First-principles data

With PBE, we obtain for CdZn5O6 (P-4m2, tetragonal) a crystallographic density Dx of 5.662 g/cm3, a nearest-neighbor distance averaged over all atoms of 2.025 Å, a cell parameter a of 3.322 Å, a cell length c of 14.23 Å and a ⟨d⟩ from the Cd site to its 4 NNs of 2.216 Å.

Calculations on AsSbSTe2 (R3m, rhombohedral) with PBE+D3(BJ) yield a crystallographic density Dx of 6.072 g/cm3, a nearest-neighbor distance averaged over all atoms of 2.831 Å, a cell parameter a of 4.017 Å, a cell length c of 28.42 Å and a ⟨d⟩ from the As site to its 6 NNs of 2.789 Å.

Calculations on ThGa (Cmcm, orthorhombic) with r²SCAN yield a crystallographic density Dx of 9.736 g/cm3, a nearest-neighbor distance averaged over all atoms of 2.875 Å, a cell parameter a of 4.433 Å, a b of 11.30 Å, a cell length c of 4.110 Å and a ⟨d⟩ from the Ga site to its 2 NNs of 2.622 Å.

With PBEsol, we obtain for KTlO2 (Fd-3m, cubic) a crystallographic density Dx of 4.151 g/cm3, a nearest-neighbor distance averaged over all atoms of 2.551 Å, a cell parameter a of 9.588 Å and a ⟨d⟩ from the Tl site to its 4 NNs of 2.076 Å.

With PBEsol, we obtain for CuAu-ordered Ga0.5In0.5Sb (P-4m2, tetragonal) a crystallographic density Dx of 5.633 g/cm3, a nearest-neighbor distance averaged over all atoms of 2.706 Å, a cell parameter a of 4.463 Å, a cell length c of 6.334 Å and a ⟨d⟩ from the Sb site to its 4 NNs of 2.738 Å.

With PBEsol, we obtain for ordered GaP0.5As0.5 (P3m1, trigonal) a crystallographic density Dx of 4.776 g/cm3, a nearest-neighbor distance averaged over all atoms of 2.382 Å, a cell parameter a of 3.909 Å, a cell length c of 6.446 Å and a ⟨d⟩ from the Ga site to its 4 NNs of 2.402 Å.

Calculations on BiNiO3 (R3c, rhombohedral) (spins alternating (0001) planes) with PBE yield a crystallographic density Dx of 8.965 g/cm3 and a nearest-neighbor distance averaged over all atoms of 2.042 Å.

With PBEsol, we obtain for NiAl5 (Immm) (at 1.5 GPa) a crystallographic density Dx of 3.566 g/cm3, a nearest-neighbor distance averaged over all atoms of 2.539 Å and a ⟨d⟩ from the Ni site to its 12 NNs of 2.732 Å.

With PBE, we obtain for LiInO2 (P63/mmc) (at 4 GPa) a crystallographic density Dx of 4.752 g/cm3, a nearest-neighbor distance averaged over all atoms of 1.866 Å and a minimum nearest-neighbour distance for In of 2.203 Å.

With rev-vdW-DF2, we obtain for α-GeS a crystallographic density Dx of 4.176 g/cm3, a nearest-neighbor distance averaged over all atoms of 2.461 Å, a cell parameter a of 10.56 Å, a b of 3.685 Å, a cell length c of 4.276 Å and a minimum nearest-neighbour distance for Ge of 2.461 Å. As measured, it has a density of 4.24 g/cm³ (orthorhombic, single crystal, calculated from X-ray cell) and a = 10.47, b = 3.641, c = 4.297 Å (diffraction, on the paper's own axes).

With rev-vdW-DF2, we obtain for ordered HfSi1.5Ge0.5C2 (R3m, rhombohedral) a crystallographic density Dx of 6.825 g/cm3, a nearest-neighbor distance averaged over all atoms of 2.004 Å, a cell parameter a of 3.192 Å, a cell length c of 46.49 Å and an average distance from the Hf site to the atoms in its nearest-neighbour shell of 2.125 Å.

With PBEsol, we obtain for HfZr2Se6 (I4/mmm, tetragonal) a crystallographic density Dx of 6.735 g/cm3, a nearest-neighbor distance averaged over all atoms of 2.809 Å, a cell parameter a of 4.597 Å, a cell length c of 19.48 Å and a ⟨d⟩ from the Se site to its 4 NNs of 2.814 Å.

Calculations on Ba4HfSn3O12 (Im-3m) with PBE yield a crystallographic density Dx of 7.202 g/cm3, a nearest-neighbor distance averaged over all atoms of 2.267 Å, a cell parameter a of 8.379 Å and a ⟨d⟩ from the Hf site to its 6 NNs of 2.090 Å.

With PBEsol, we obtain for PbCd5Se5Te (Cm, monoclinic) a crystallographic density Dx of 5.945 g/cm3, a nearest-neighbor distance averaged over all atoms of 2.667 Å, a cell parameter a of 14.94 Å, a b of 4.406 Å, a cell length c of 12.62 Å and a lattice parameter β (conventional cell) of 119.7 °.

With PBEsol, we obtain for ordered In0.5Ga0.5AlSe3 (P-3m1, trigonal) a crystallographic density Dx of 5.037 g/cm3, a nearest-neighbor distance averaged over all atoms of 2.523 Å, a cell parameter a of 3.845 Å, a cell length c of 18.34 Å and an average distance from the Se site to the atoms in its nearest-neighbour shell of 2.537 Å.

Calculations on TiSi5N8 (I-4, tetragonal) with PBE yield a crystallographic density Dx of 3.468 g/cm3, a nearest-neighbor distance averaged over all atoms of 1.763 Å, a cell parameter a of 6.602 Å, a cell length c of 6.599 Å and a ⟨d⟩ from the Ti site to its 4 NNs of 1.894 Å.

Calculations on AsSb3Se3Te3 (Cm, monoclinic) with PBE+D3(BJ) yield a crystallographic density Dx of 6.368 g/cm3, a nearest-neighbor distance averaged over all atoms of 2.815 Å, a cell parameter a of 19.19 Å, a b of 4.089 Å, a cell length c of 7.099 Å and a lattice parameter β (conventional cell) of 97.17 °.

With PBE, we obtain for InAuO (P4/mmm, tetragonal) a crystallographic density Dx of 9.951 g/cm3, a nearest-neighbor distance averaged over all atoms of 2.324 Å, a cell parameter a of 3.483 Å, a cell length c of 4.508 Å and a ⟨d⟩ from the Au site to its 4 NNs of 2.463 Å.

With LDA, we obtain for Cs2TiBrI5 (I4mm, tetragonal) a crystallographic density Dx of 5.194 g/cm3, a nearest-neighbor distance averaged over all atoms of 2.916 Å, a cell parameter a of 7.779 Å, a cell length c of 10.87 Å and a ⟨d⟩ from the Ti site to its 6 NNs of 2.678 Å.

With PBEsol, we obtain for HfVCd (I4mm) a crystallographic density Dx of 10.53 g/cm3, a nearest-neighbor distance averaged over all atoms of 2.857 Å, a cell parameter a of 2.857 Å, a cell length c of 13.20 Å and a ⟨d⟩ from the Hf site to its 12 NNs of 2.963 Å.

With PBE+D3(BJ), we obtain for SnMoSSe3 (P3m1, trigonal) a crystallographic density Dx of 6.241 g/cm3, a nearest-neighbor distance averaged over all atoms of 2.595 Å, a cell parameter a of 3.479 Å, a cell length c of 12.28 Å and a ⟨d⟩ from the Sn site to its 6 NNs of 2.636 Å.

Calculations on CrGaS2I2 (Pmm2) with rev-vdW-DF2 yield a crystallographic density Dx of 4.638 g/cm3, a nearest-neighbor distance averaged over all atoms of 2.526 Å, a cell parameter a of 3.727 Å, a b of 4.766 Å, a cell length c of 8.863 Å and a ⟨d⟩ from the I site to its 2 NNs of 2.733 Å.

With PBE, we obtain for HgSiAsBi (R3m, rhombohedral) a crystallographic density Dx of 7.070 g/cm3, a nearest-neighbor distance averaged over all atoms of 2.616 Å, a cell parameter a of 4.235 Å, a cell length c of 23.25 Å and a ⟨d⟩ from the Si site to its 4 NNs of 2.591 Å.

Calculations on Hg2GeSe4 (I-4) with LDA yield a crystallographic density Dx of 7.470 g/cm3, a nearest-neighbor distance averaged over all atoms of 2.454 Å, a cell parameter a of 5.626 Å, a cell length c of 11.09 Å and a ⟨d⟩ from the Ge site to its 4 NNs of 2.377 Å. In the lab, Hg2GeSe4 (I-4) shows a density of 7.231 g/cm³ (low-temperature tetragonal, calculated from lattice parameters, X-ray) and a = 5.678, c = 11.25 Å (low-temperature tetragonal).

With r²SCAN, we obtain for AuGa (Cmmm, orthorhombic) a crystallographic density Dx of 11.89 g/cm3, a nearest-neighbor distance averaged over all atoms of 2.616 Å, a cell parameter a of 4.436 Å, a b of 6.056 Å, a cell length c of 2.773 Å and a ⟨d⟩ from the Ga site to its 10 NNs of 2.933 Å.

With PBE, we obtain for Ti2MnIr (P4/mmm, tetragonal) a crystallographic density Dx of 10.13 g/cm3, a nearest-neighbor distance averaged over all atoms of 2.605 Å, a cell parameter a of 3.030 Å, a cell length c of 6.118 Å and a ⟨d⟩ from the Ir site to its 8 NNs of 2.691 Å.

Calculations on ScNbSi4 (I4/mmm, tetragonal) with PBEsol yield a crystallographic density Dx of 4.042 g/cm3, a nearest-neighbor distance averaged over all atoms of 2.589 Å, a cell parameter a of 5.090 Å, a cell length c of 7.934 Å and a ⟨d⟩ from the Si site to its 9 NNs of 2.721 Å.

Calculations on GeSc2Te4 (Cmme, orthorhombic) with PBEsol yield a crystallographic density Dx of 5.745 g/cm3, a nearest-neighbor distance averaged over all atoms of 2.883 Å, a cell parameter a of 8.146 Å, a b of 11.50 Å and a cell length c of 8.302 Å.

With PBEsol, we obtain for Ga2NAs (P-4m2, tetragonal) a crystallographic density Dx of 5.788 g/cm3, a nearest-neighbor distance averaged over all atoms of 2.133 Å, a cell parameter a of 3.594 Å, a cell length c of 5.071 Å and a ⟨d⟩ from the N site to its 4 NNs of 2.056 Å.

With PBE, we obtain for ordered MgZr0.5Ti0.5O3 (I4/m, tetragonal) a crystallographic density Dx of 4.047 g/cm3, a nearest-neighbor distance averaged over all atoms of 2.025 Å, a cell parameter a of 5.474 Å, a cell length c of 7.770 Å and a ⟨d⟩ from the Mg site to its 12 NNs of 2.769 Å.

With PBE, we obtain for Li3Cl2Br (P-6m2, hexagonal) a crystallographic density Dx of 2.542 g/cm3, a nearest-neighbor distance averaged over all atoms of 2.628 Å, a cell parameter a of 3.676 Å, a cell length c of 9.580 Å and a ⟨d⟩ from the Li site to its 6 NNs of 2.657 Å.

With PBEsol, we obtain for Zn2SeTe (P3m1) a crystallographic density Dx of 5.566 g/cm3, a nearest-neighbor distance averaged over all atoms of 2.492 Å, a cell parameter a of 4.136 Å, a cell length c of 6.795 Å and a ⟨d⟩ from the Zn site to its 4 NNs of 2.540 Å.